Simulation summary

TiSnPtS6 in P3m1, +3.6% shear strain between [1-100] and [11-20]
functional: optB88-vdW
remark: doubtful: the cells may differ in a second way, such as a distortion that only some of them made, so their differences needn't come from the stated change
E_strained − E_unstrained: 4.396 meV/atom

barium yttrium silver telluride (BaYAgTe₃) in No. 63
functional: r²SCAN
enthalpy of formation: -1.50 eV atom⁻¹

barium palladium nickel silicide (BaPdNiSi) in No. 160
functional: r2SCAN+rVV10
calculated energy gap: 0.00 eV

B2 MnZn, cell parameters taken from MnAl
functional: optB88-vdW+SOC
net magnetic moment μ: 1.45 μB/atom

Co₂ZnPb intermetallic in No. 71
functional: vdW-DF
average DOS within approximately ±0.4 eV of the Fermi level: 0.833 states/eV per atom
spin polarization around the Fermi energy: -2.94 %
largest local magnetic moment (spin contribution): 0.388 μ_B

cobalt rhodium oxide (CoRh₃O₈) in No. 166
functional: r2SCAN+D3(BJ)
density ρ: 6.209 g/cm³
average nearest-neighbor distance: 1.918 Å
a-axis lattice constant: 5.960 Å
unit cell dimension c: 12.93 Å
mean interatomic distance between cobalt and its 6 nearest neighbouring atoms: 1.880 Å
mean interatomic distance between rhodium and its 6 nearest neighbouring atoms: 1.980 Å

Cd₂GeSiP₄ in No. 82
functional: PET-MAD-S 1.6 (machine-learned potential)
remark: without LO-TO splitting
highest optical phonon frequency at Γ: 450 cm⁻¹

vanadium tungsten carbide (V₄WC₄) in No. 87
functional: PET-OMAD-S (machine-learned potential)
minimum optical phonon frequency ω_min at the Γ point (imaginary modes negative): 75.52 cm⁻¹

Heusler ScCo₂Sn, at a pressure of 15 GPa
functional: DFT-LDA
net magnetic moment μ: 0.24 μB/atom
measured: ScCo2Sn (Fm-3m) at ambient pressure: saturation moment per atom = 0.255 μB (at 4.2 or 5 K)

RbCeS2 in R-3m
functional: HSE
largest local magnetic moment (spin contribution): 0.985 μ_B

Ba3Ti2Te6 in I4/mmm
functional: MACE-MPA-0 (machine-learned potential)
B0: 32 GPa

ZrGaAl₂ intermetallic in No. 139
functional: r²SCAN
average DOS within approximately ±0.2 eV of the Fermi level: 0.291 states/eV per atom
mean Fermi velocity ⟨vF⟩: 7.164 10⁵ m/s
polarization-averaged intraband plasma energy: 4.927 eV
intraband plasma energy for polarisation parallel to the basal plane: 5.111 eV
c-axis unscreened plasma energy: 4.538 eV
orientation-averaged ρλ product: 15.73 10⁻¹⁶ Ω m²

tantalum niobium vanadium carbide (Ta₃NbV₂C₆) in No. 99
functional: r²SCAN
average volume per atom: 10.5 A^3/atom

Na3As in Pm-3m
functional: HSE
average volume per atom: 44.3 A^3/atom
measured: Na3As (P63/mmc): volume = 25.17 Å³/atom (diffraction)

lutetium tantalum bismuth oxide (Lu₂TaBiO₈) in No. 5
functional: BLYP
calculated energy gap: 1.51 eV

Sr₂MnZnO₂Se₂ in No. 8
functional: GGA-PBEsol
average volume per atom: 20.2 A^3/atom